Computed values

1. C17H18O2 in P21, No. 4: r2SCAN+rVV10 calculated smallest direct band-gap energy Eg,dir 3.27 eV
2. HgNiF6 in R-3: hybrid DFT (HSE06) calculated smallest direct band-gap energy Eg,dir 3.35 eV, calculated energy gap including spin-orbit interaction 3.30 eV
3. bismuth oxide (Bi2O3) in Pm, No. 6: DFT (r2SCAN) calculated smallest direct band-gap energy Eg,dir 2.53 eV, calculated energy gap including spin-orbit interaction 1.97 eV; vs lab value: Bi2O3 (phase not stated): band gap 2.8 eV (n-type); Bi2O3 (β, tetragonal, P-421c): band gap 2.58 eV
4. BeS4Zn3 in R3m, No. 160: GW (G0W0@r2SCAN) calculated smallest direct band-gap energy Eg,dir 4.18 eV, spectral weight of the quasiparticle peak at the VBM 0.79, quasiparticle weight at the conduction band minimum 0.82, calculated energy gap including spin-orbit interaction 4.16 eV, calculated smallest direct gap including spin–orbit coupling (SOC) 4.16 eV
5. CsF8MoSn2 in P-1, No. 2: hybrid DFT (HSE06) calculated smallest direct band-gap energy Eg,dir 3.52 eV
6. Rb2UO2Cl4·2H2O in P-1, No. 2: DFT (r2SCAN) calculated smallest direct band-gap energy Eg,dir 2.60 eV, calculated energy gap including spin-orbit interaction 2.34 eV
7. CsLiSeO3·2H2O in Cm, No. 8: DFT (r2SCAN) calculated smallest direct band-gap energy Eg,dir 5.32 eV
8. Br12Ca7Po in R-3, No. 148: r2SCAN+rVV10 calculated smallest direct band-gap energy Eg,dir 4.11 eV, calculated energy gap including spin-orbit interaction 3.55 eV
9. Ba3N6Pa2Sr in C2/m, No. 12: hybrid DFT (HSE06) calculated smallest direct band-gap energy Eg,dir 0.90 eV, calculated energy gap including spin-orbit interaction 0.74 eV, calculated smallest direct gap including spin–orbit coupling (SOC) 0.74 eV
10. O7STe2 in Pmn21, No. 31: hybrid DFT (HSE06) calculated smallest direct band-gap energy Eg,dir 4.56 eV, calculated energy gap including spin-orbit interaction 4.34 eV, calculated smallest direct gap including spin–orbit coupling (SOC) 4.46 eV
11. CeCs3Te6U2 in C2/m, No. 12: hybrid DFT (HSE06) calculated smallest direct band-gap energy Eg,dir 1.16 eV
12. cubic Pb2ScTaO6 in Fm-3m: GW (G0W0@r2SCAN) calculated smallest direct band-gap energy Eg,dir 3.88 eV, spectral weight of the quasiparticle peak at the VBM 0.76, quasiparticle weight at the conduction band minimum 0.83, calculated energy gap including spin-orbit interaction 3.47 eV, calculated smallest direct gap including spin–orbit coupling (SOC) 3.47 eV
13. Ba4GeN4 in P-1, No. 2: DFT (r2SCAN) calculated smallest direct band-gap energy Eg,dir 1.50 eV
14. Rb2K2CdSb2 in R-3m: hybrid DFT (HSE06) calculated smallest direct band-gap energy Eg,dir 1.38 eV, calculated energy gap including spin-orbit interaction 1.20 eV, calculated smallest direct gap including spin–orbit coupling (SOC) 1.20 eV
15. C2CsInO6 in R-3, No. 148: hybrid DFT (HSE06) calculated smallest direct band-gap energy Eg,dir 5.85 eV, calculated energy gap including spin-orbit interaction 5.30 eV
16. Al2GeSe in I-42d, No. 122: GW (G0W0@r2SCAN) calculated smallest direct band-gap energy Eg,dir 2.30 eV, spectral weight of the quasiparticle peak at the VBM 0.77, quasiparticle weight at the conduction band minimum 0.79, calculated energy gap including spin-orbit interaction 2.10 eV, calculated smallest direct gap including spin–orbit coupling (SOC) 2.22 eV
17. AlBrTe in C2/m, No. 12: hybrid DFT (HSE06) calculated smallest direct band-gap energy Eg,dir 3.06 eV, calculated energy gap including spin-orbit interaction 2.67 eV, calculated smallest direct gap including spin–orbit coupling (SOC) 2.93 eV
18. silica (SiO2) in P-1, No. 2: hybrid DFT (HSE06) calculated smallest direct band-gap energy Eg,dir 7.69 eV, calculated energy gap including spin-orbit interaction 7.67 eV; vs lab value: SiO2 (P42/mnm): optical gap 8.75 eV (single crystal, 290 K, optical absorption threshold); SiO2 (amorphous, fused silica): band gap 9.0 eV (298 K)
19. AsLiRa in P63/mmc, No. 194: hybrid DFT (HSE06) calculated smallest direct band-gap energy Eg,dir 1.30 eV, calculated energy gap including spin-orbit interaction 1.15 eV, calculated smallest direct gap including spin–orbit coupling (SOC) 1.15 eV
20. C6H10N4O8S2Zn in P-1, No. 2: GW (G0W0@r2SCAN) calculated smallest direct band-gap energy Eg,dir 7.89 eV, spectral weight of the quasiparticle peak at the VBM 0.81, quasiparticle weight at the conduction band minimum 0.82, calculated energy gap including spin-orbit interaction 7.88 eV, calculated smallest direct gap including spin–orbit coupling (SOC) 7.89 eV
21. Br8Fe2La in Cm, No. 8: hybrid DFT (HSE06) calculated smallest direct band-gap energy Eg,dir 1.70 eV
22. C6H6O4 in P21/m, No. 11: hybrid DFT (HSE06) calculated smallest direct band-gap energy Eg,dir 5.74 eV, calculated energy gap including spin-orbit interaction 5.74 eV
23. P2SrZn2 in P-3m1, No. 164: GW (G0W0@r2SCAN) calculated smallest direct band-gap energy Eg,dir 1.89 eV, spectral weight of the quasiparticle peak at the VBM 0.77, quasiparticle weight at the conduction band minimum 0.79, calculated energy gap including spin-orbit interaction 1.66 eV, calculated smallest direct gap including spin–orbit coupling (SOC) 1.87 eV; vs lab value: smallest direct gap 1.89 eV (powder, diffuse reflectance), optical gap 1.7 eV (an indirect gap, at an unstated temperature, from a diffuse-reflectance Tauc plot, on a powder)
24. Eu3I8Sn in R-3m, No. 166: hybrid DFT (HSE06) calculated smallest direct band-gap energy Eg,dir 2.06 eV